{"formula": "Ni3P", "sg": "I-4", "xc": "BEEF-vdW", "K_0 [GPa]": 189, "measured": "bulk modulus = 195 GPa (schreibersite, 298 K, isothermal, 3rd-order Birch-Murnaghan fit, powder and single-crystal data combined, synchrotron XRD compression)"}
{"formula": "zinc-blende ZnS", "sg": "F4̄3m, No. 216", "xc": "r²SCAN", "K_0 [GPa]": 78, "measured": "bulk modulus = 76 GPa (zincblende)"}
{"formula": "tetragonal LB4", "sg": "I4₁cd, No. 110", "xc": "r2SCAN, Reuss's bound, as under hydrostatic pressure", "K_0 [GPa]": 40}
{"formula": "FeOCl", "sg": "Pmmn", "xc": "optB88-vdW", "K_0 [GPa]": 42, "measured": "bulk modulus = 45 GPa (FeOCl type, 6 K, XRD equation of state)"}
{"formula": "CaZn2", "sg": "Imma", "xc": "r2SCAN, Reuss's bound at 300 K", "K_0 [GPa]": 46}
{"formula": "cubic ytterbium(II) telluride", "sg": "Fm3̄m, No. 225", "xc": "r²SCAN", "K_0 [GPa]": 42, "measured": "bulk modulus = 46 GPa (powder, high-pressure X-ray diffraction)"}
{"formula": "rock-salt strontium monotelluride", "sg": "Fm3̄m, No. 225", "xc": "r2SCAN0", "K_0 [GPa]": 36, "measured": "bulk modulus = 40 GPa"}
{"formula": "half-Heusler ErPdBi", "xc": "MS2", "K_0 [GPa]": 94}
{"formula": "cubic Laves phase LaAl2", "sg": "Fd-3m", "xc": "optB86b-vdW", "K_0 [GPa]": 70, "measured": "bulk modulus = 69 GPa"}
{"formula": "orthorhombic CeRhAs", "sg": "Pnma, No. 62", "xc": "optB86b-vdW, Reuss's bound, as under hydrostatic pressure", "K_0 [GPa]": 88, "measured": "bulk modulus = 70 GPa (250 K, synchrotron powder XRD in a diamond anvil cell to 2.5 GPa)"}
{"formula": "CuAl2-type Zr₂Ni", "xc": "GGA-PBEsol", "K_0 [GPa]": 130, "measured": "bulk modulus = 119 GPa (CuAl2 (C16) type, extrapolated to 0 K)"}
{"formula": "corundum-type dititanium trioxide", "sg": "R3̄c, No. 167", "xc": "r2SCAN+rVV10", "K_0 [GPa]": 237, "measured": "bulk modulus = 208 GPa"}